* wurtzite zinc telluride, (10-10) in-plane biaxial strain of +0.75%: DFT-r2SCAN cell volume per atom 29 Å³/atom; vs measured: unstrained ZnTe (P63mc): volume 27.59 Å³/atom (diffraction)
* Ga2AsP (Cmmm, orthorhombic): r²SCAN+D3(BJ) cell volume per atom 23 Å³/atom
* chalcopyrite-type zinc silicon diphosphide, +1.6% [100] uniaxial strain: DFT-HSE06 cell volume per atom 19 Å³/atom
* Au2Cs3Br (Immm, orthorhombic), at p = 4 GPa: r²SCANh cell volume per atom 37 Å³/atom